Task: estimate the HSE result for CuYOSe [P4/nmm] (pressurized to 5 GPa).
Answer: volume 16 A^3/atom

Task: estimate the LDA result for half-Heusler lithium zinc arsenide.
Answer: volume 16 A^3/atom

Q: What does PET-OMAD-S (machine-learned potential) give for TiZnIn2 [P4/mmm] (on the lattice of ScZnIn2) (remark: without LO-TO splitting)?
A: The top zone-centre optical mode is 195 1/cm.

Task: estimate the GGA-PBEsol result for Zr2CuAl [I4/mmm].
Answer: elastic Debye temperature θ$_{D}$ 318.2 K

Task: estimate the PET-MAD-S 1.6 (machine-learned potential) result for In$_{5}$As$_{4}$Sb [R3m] (-1.5% strain applied along the [11-20] axis).
Answer: strain energy per atom 1.334 meV per atom and uniaxial stress (tension positive) -0.948 GPa

Task: estimate the GGA-PBEsol result for Ga2AlP2As [I-4m2] (at 4 GPa) (remark: without LO-TO splitting).
Answer: top zone-centre optical mode 451 1/cm

Task: estimate the HSE result for In$_{3}$Ag$_{2}$ [P-3m1].
Answer: lowest q = 0 optical phonon frequency ν$_{opt}$ (minus sign if imaginary) 50.44 1/cm

Task: estimate the r2SCAN+D3(BJ)-ATM result for RhKF$_{6}$ [R-3].
Answer: formation enthalpy -2.0 eV/atom

Task: estimate the r2SCAN+SOC result for Tl$_{2}$Ba$_{2}$O$_{5}$ [Ima2] (under biaxial strain of -2.4% in the (001) plane).
Answer: volume 18 A^3/atom
Measurements on unstrained Tl2Ba2O5 (Pnma) find a volume of 18.17 Å³/atom (diffraction).

Task: estimate the GGA-PBEsol result for GaAl4N5 [Immm] (+1.5% uniaxial strain along [010]).
Answer: lowest q = 0 optical phonon frequency ν$_{opt}$ (minus sign if imaginary) 171.8 1/cm, lattice thermal conductivity at room temperature, averaged over x, y and z 25.48 W m-1 K-1 and κ$_{l}$,avg (300 K, no isotope scattering) 25.60 W m-1 K-1

Q: What does r²SCAN give for stannite-type InZn$_{2}$CuS$_{4}$ (+2.4% strain applied along the [110] axis)?
A: The lowest q = 0 optical phonon frequency ν$_{opt}$ (minus sign if imaginary) is 82.51 1/cm.

Task: estimate the rigid-ion Morse (force field) result for Mg$_{3}$Sr$_{2}$O$_{5}$ [Immm].
Answer: volume 13 A^3/atom

Q: What does GGA-PBEsol give for SrMgAsO4F [C2/c]?
A: The volume is 13 A^3/atom.

Q: What does LDA give for W2CuAl [Pmmm] (remark: doubtful)?
A: The average Fermi velocity is 4.490 10⁵ m/s.

Task: estimate the MN15 result for TiNH [F-43m] (in the unit cell of ZrNH).
Answer: calculated band gap 2.8 eV

Task: estimate the PET-MAD-S 1.6+D3(BJ) (machine-learned potential) result for YHBrI [P6$_{3}$mc] (remark: without LO-TO splitting).
Answer: top zone-centre optical mode 1018 1/cm

Q: What does GGA-PBEsol give for WTaGeSi$_{3}$ [P4mm] (under biaxial strain of +0.8% in the (100) plane) (remark: without LO-TO splitting)?
A: The top zone-centre optical mode is 376 1/cm.

Task: estimate the r²SCAN result for Al$_{5}$PAsSb$_{3}$ [Imm2].
Answer: volume 26 A^3/atom

Q: What does r²SCAN give for Mn$_{3}$N [P6$_{3}$22] (remark: not the ground state)?
A: The ρ is 6.449 g/cm³, the avg. NN distance r$_{NN}$ is 1.961 Å, the a is 4.852 Å, the c-axis lattice parameter is 4.518 Å and the ⟨d⟩ from the Mn site to its 2 NNs is 1.961 Å.

Task: estimate the MACE-MPA-0 (machine-learned potential) result for SnGeO$_{4}$ [Pmmm] (+4.5% [100] uniaxial strain, lateral dimensions fixed) (remark: without LO-TO splitting).
Answer: top zone-centre optical mode 755 1/cm

Q: What does MS-B86bl give for FeMnB$_{2}$ [Amm2]?
A: The volume is 8 A^3/atom.

Task: estimate the HSE03 result for CdMgSeS [Pmm2] (-2.25% biaxial strain parallel to (001), zero out-of-plane strain) (remark: without LO-TO splitting).
Answer: top zone-centre optical mode 288 1/cm

Q: What does GGA-PBEsol give for ZnIrPt$_{2}$ [Cmmm] (remark: without LO-TO splitting)?
A: The top zone-centre optical mode is 209 1/cm.

Task: estimate the PET-OMat-S (machine-learned potential) result for A15 V3Ge [Pm-3n].
Answer: volume 14 A^3/atom
Experimentally, it has a volume of 13.69 Å³/atom (diffraction).

Task: estimate the TASK result for mercury(II) molybdate (HgMoO$_{4}$) [C2/c].
Answer: calculated band gap 3.0 eV

Task: estimate the GGA-PBEsol result for Sc$_{3}$SbBi$_{2}$ [P-3m1] (in the unit cell of Y$_{3}$SbBi$_{2}$).
Answer: DOS near E$_{F}$ (about ±0.2 eV) 0.213 states/eV per atom

Q: What does HSE give for TaW3Mo4 [Pmmm]?
A: The volume is 16 A^3/atom.

Q: What does GGA-PBEsol give for PbHgSe$_{2}$ [P-4m2] (under biaxial strain of +1% in the (110) plane) (remark: doubtful: the gap is so narrow that the bands may be crossed or inverted)?
A: The calculated direct gap E$_{g}$,dir is 0.688 eV.

Task: estimate the r²SCAN result for yttrium indium oxide (YInO$_{3}$) [Pnma] (under biaxial strain of -0.8% in the (010) plane).
Answer: longest center-to-vertex distance in the In coordination polyhedron 2.229 Å and lattice strain Δd/d$_{0}$ of the (010) planes 1.140 %

Task: estimate the HSE06+BSE result for Na4OBrI [I4mm, No. 107].
Answer: exciton binding energy (lowest direct state) 0.663 eV, first bright exciton energy E$_{X}$ 2.846 eV and index of refraction at 589 nm (excitons included) 2.003

Q: What does GGA-PBEsol give for GaAlP2 [R-3m] (+1% biaxial strain in the (0001) plane)?
A: The lattice strain Δd/d$_{0}$ of the (0001) planes is -0.368 %.

Q: What does r²SCAN give for Al5PAs2Sb2 [Imm2]?
A: The conduction-band effective mass is 0.35 m_e.